DFT results

We ran optB88-vdW on Tl (space group P63/mmc) and found that its B0 is 30 GPa. Experiment gives it a bulk modulus of 35.9 GPa (300 K).

When Cr2O3 (space group R-3c) is calculated with r2SCAN+D3 (remark: with HSE06's ε∞), the maximum phonon frequency at Γ with the non-analytical term correction is 754 cm-1.

When Rb3Nb2AsSe11 (space group Cc) (on the r2SCAN+rVV10 structure) is calculated with r2SCANh, the theoretical smallest valence-to-conduction band separation at the same k-point is 2.04 eV.

When 2H-MoSe2 (space group P63/mmc) is calculated with r²SCAN, the heat of formation is -0.75 eV per atom. Measurements on it find a formation enthalpy of -234.2 kJ/mol (powder, 298.15 K, fluorine-combustion calorimetry).

We ran PBE+D3 on Eu3Sb4S9 (space group Pnma) and found that its a-axis length is 16.074 Å, its b lattice parameter is 3.982 Å and its lattice parameter c is 23.259 Å. In experiments on it, a = 16.495, b = 4.031, c = 23.843 Å (diffraction, on the paper's own axes).

When Zr5Ge3 (space group P63/mcm) is calculated with SCAN, the a-axis length is 8.065 Å and the lattice parameter c is 5.599 Å. When Zr5Ge3 (P63/mcm) is measured, a = 7.99 Å.

We ran GLLB-SC on KAg2SbS4 (space group I-42m) (on the r2SCAN+rVV10 structure) and found that its theoretical smallest valence-to-conduction band separation at the same k-point is 1.92 eV.

We ran BEEF-vdW on W (space group Im-3m) and found that its modulus of elasticity in shear (isotropic) is 153 GPa, its orientation-averaged Young's modulus is 394 GPa, its isotropic transverse contraction ratio is 0.285, its single-crystal elastic constant C11 is 518 GPa, its single-crystal elastic constant C12 is 198 GPa and its single-crystal elastic constant C13 is 198 GPa. Experimentally, it has a shear modulus of 150 GPa (approximate), a Young's modulus of 407 GPa (bcc, 293 K), a Poisson's ratio of 0.28 (bulk), a C11 of 522.7 GPa (single crystal, 298 K, ultrasonic pulse superposition) and a C12 of 204.53 GPa (bcc, single crystal, 300 K, adiabatic).